DFT results

Task: estimate the HSE06 hybrid DFT result for iron incorporated on the magnesium sublattice (Fe_Mg) in ordered Mg₀.₅Zn₀.₅Se in P4̄m2 (25% Fe-doped).
Answer: calculated ε(lowest unoccupied) − ε(highest occupied) 2.563 eV, net μ_spin per cell 4 Bohr magnetons and largest atomic spin magnetic moment 3.568 Bohr magnetons

Q: What does GGA-PBEsol give for Al4As3P in P63mc (remark: doubtful)?
A: The electron band mass is 0.31 m_0.

Task: estimate the PBE+D3 result for ordered In₀.₅Ga₀.₅S in P3̄m1.
Answer: electron band mass 0.18 m_0

Task: estimate the CHGNet 0.3.0 (machine-learned potential) result for ordered Si₀.₂₅Ge₀.₇₅C in P4̄3m.
Answer: volume 12 Å³/atom

Task: estimate the DFT-LDA result for NiPt₂Pd₃Si₃ in Amm2.
Answer: density of states N(E) averaged over approximately EF ± 0.4 eV 0.224 states/eV per atom

Task: estimate the vdW-DF-C09 result for the tetragonal strontium hafnate(100) surface in I4/mcm (8.6 Å thick film) (remark: doubtful: it includes the strain energy of another functional's geometry).
Answer: surface formation energy 1.6 J/m²

Q: What does GGA-PBE give for the PdCo₂Si₆(101̄1) surface in P3̄m1 (9.3 Å thick film)?
A: The density of states N(E) averaged over approximately EF ± 0.2 eV is 0.412 states/eV per atom.

Q: What does SevenNet-l3i5 (machine-learned potential) give for a neutral germanium-on-hafnium antisite defect (Ge_Hf) in hafnium germanate (HfGeO₄) in I4₁/a (24-atom supercell, elemental reference states)?
A: The E_form is 8.1 eV.

Task: estimate the PET-MAD-S 1.6 (machine-learned potential) result for ordered Mg₀.₂₅Cd₀.₇₅O in Pm3̄m.
Answer: bulk modulus B 148 GPa

Q: What does LAK give for Ga₅N₂PSb₂ in Cm?
A: The density of states N(E) averaged over approximately EF ± 0.4 eV is 0.138 states/eV per atom.

Q: What does PBE+D3(BJ) give for a sheet of AsSbSeTe2 in R3m (3 layers)?
A: The electron affinity χ is 4.2 eV.

Experimentally, Li2SiO3 (Cmc21) has a volume of 9.83 Å³/atom (298 K, diffraction).
Task: estimate the PET-MAD-S 1.6 (machine-learned potential) result for lithium metasilicate (Li₂SiO₃) in Cmc2₁.
Answer: volume 10 Å³/atom